Calculations on TaNb3V4Al4 (Pmm2, No. 25) (+1% biaxial strain in the (001) plane) with DFT-PBEsol (remark: without LO-TO splitting) yield a top zone-centre optical mode of 504 1/cm.
Calculations on CrB-type YGe (+0.8% biaxial strain in the (001) plane) with HSEsol (remark: without LO-TO splitting) yield a top zone-centre optical mode of 213 1/cm.
With DFT-PBEsol, we obtain for BaIn2PbO6 (R-3, No. 148) (remark: without LO-TO splitting) a top zone-centre optical mode of 497 1/cm.
With DFT-PBEsol, we obtain for YWN3 (Pmc21, No. 26) (remark: without LO-TO splitting) a top zone-centre optical mode of 925 1/cm.
With DFT-PBEsol, we obtain for Sc2CdGa (Fm-3m, No. 225) (on the lattice of Sc2ZnGa) (remark: without LO-TO splitting) a top zone-centre optical mode of 254 1/cm.
With rev-vdW-DF2, we obtain for Cs5CuSbAs (R3m) (remark: without LO-TO splitting) a top zone-centre optical mode of 244 1/cm.
Calculations on K5InO2S (P4/mmm) with DFT-HSE06 (remark: without LO-TO splitting) yield a top zone-centre optical mode of 406 1/cm.
As measured, HgTe (zinc blende, F-43m) has a highest zone-centre phonon of 116 cm⁻¹ (film, 1.5 K, resonant Raman scattering). With DFT-PBEsol, we obtain for coloradoite (mercury(II) telluride) (+2.4% biaxial strain in the (001) plane, other dimensions held) (remark: without LO-TO splitting) a top zone-centre optical mode of 98 1/cm.
With DFT-r2SCAN, we obtain for titanium(IV) phosphide (Pnma, No. 62) (remark: without LO-TO splitting) a top zone-centre optical mode of 468 1/cm.
With DFT-PBEsol, we obtain for A15 Mo3Ir (-1% uniaxial strain along [111]) (remark: without LO-TO splitting) a top zone-centre optical mode of 288 1/cm.
Experiment gives BaSi2 (orthorhombic, Pnma) a highest zone-centre phonon of 486 cm⁻¹ (film, Raman microscopy). With DFT (LDA), we obtain for barium silicide (P6/mmm, No. 191) (+0.5% uniaxial strain along [11-20]) (remark: without LO-TO splitting) a top zone-centre optical mode of 439 1/cm.
Calculations on Pt2CuZn (P4/mmm, No. 123) with DFT (LDA) (remark: without LO-TO splitting) yield a top zone-centre optical mode of 236 1/cm.
With DFT-r2SCAN, we obtain for SrAuIn2Ge (I4mm, No. 107) (remark: without LO-TO splitting) a top zone-centre optical mode of 199 1/cm.
Calculations on MgHgTe2 (P3m1) with DFT-r2SCAN (remark: without LO-TO splitting) yield a top zone-centre optical mode of 242 1/cm.
Calculations on Zn3In2O6 (R3m, No. 160) (+3% biaxial strain in the (0001) plane) with DFT-PBEsol (remark: without LO-TO splitting) yield a top zone-centre optical mode of 611 1/cm.
With MACE-MPA-0 (machine-learned potential), we obtain for SrPtO3 (Imma, No. 74) (+1% biaxial strain in the (100) plane) (remark: without LO-TO splitting) a top zone-centre optical mode of 510 1/cm.
With DFT-r2SCAN, we obtain for AlBN2 (P3m1, No. 156) (at 10 GPa) (remark: without LO-TO splitting) a top zone-centre optical mode of 1055 1/cm.
Calculations on Ti3WZn2 (P4/mmm, No. 123) with PET-MAD-S 1.6 (machine-learned potential) (remark: without LO-TO splitting) yield a top zone-centre optical mode of 264 1/cm.
With PET-MAD-S 1.6 (machine-learned potential), we obtain for anti-B-sesquioxide-type trimagnesium dinitride (remark: without LO-TO splitting) a top zone-centre optical mode of 702 1/cm.
With DFT-r2SCAN, we obtain for Mg3SSeTe (Imm2, No. 44) (remark: without LO-TO splitting) a top zone-centre optical mode of 336 1/cm.
With DFT-r2SCAN, we obtain for Ru4Cu3NiP4 (P-43m, No. 215) (on the lattice of Ru4NiPd3P4) (remark: without LO-TO splitting) a top zone-centre optical mode of 384 1/cm.
Calculations on marcasite-type ruthenium diantimonide (Pnnm, No. 58) with DFT-HSE06 (remark: without LO-TO splitting) yield a top zone-centre optical mode of 259 1/cm.
Calculations on Mg2V4CN (P-3m1, No. 164) with DFT-HSE06 (remark: without LO-TO splitting) yield a top zone-centre optical mode of 706 1/cm.
With DFT-PBEsol, we obtain for CaSe3 (Pc) (on the lattice of BaSe3) (remark: without LO-TO splitting) a top zone-centre optical mode of 239 1/cm.
With DFT-PBEsol, we obtain for SnGe2STe2 (P3m1, No. 156) (at 1 GPa) (remark: without LO-TO splitting) a top zone-centre optical mode of 209 1/cm.
Calculations on magnesium boronitride (P4/mmm, No. 123) (at 12 GPa) with DFT-r2SCAN (remark: without LO-TO splitting) yield a top zone-centre optical mode of 1841 1/cm.
With MACE-MPA-0 (machine-learned potential), we obtain for VTiSi (I4/mmm, No. 139) (remark: without LO-TO splitting) a top zone-centre optical mode of 372 1/cm.
Calculations on BaRh2AsP (I4mm) with DFT-HSE06 (remark: without LO-TO splitting) yield a top zone-centre optical mode of 360 1/cm.
With PET-MAD-S 1.6 (machine-learned potential), we obtain for PdAuAgSn2 (P3m1, No. 156) (remark: without LO-TO splitting) a top zone-centre optical mode of 164 1/cm.
Calculations on Mg8SeSTe6 (Pm) (+1% uniaxial strain along [010]) with PET-MAD-S 1.6+D3(BJ) (machine-learned potential) (remark: without LO-TO splitting) yield a top zone-centre optical mode of 326 1/cm.
With SevenNet-l3i5 (machine-learned potential), we obtain for AlGa2NAs2 (Imm2, No. 44) (+2.25% uniaxial strain along [100]) (remark: without LO-TO splitting) a top zone-centre optical mode of 423 1/cm.
Calculations on Cs2Mg2AsSb (P4mm, No. 99) with DFT-PBEsol (remark: without LO-TO splitting) yield a top zone-centre optical mode of 267 1/cm.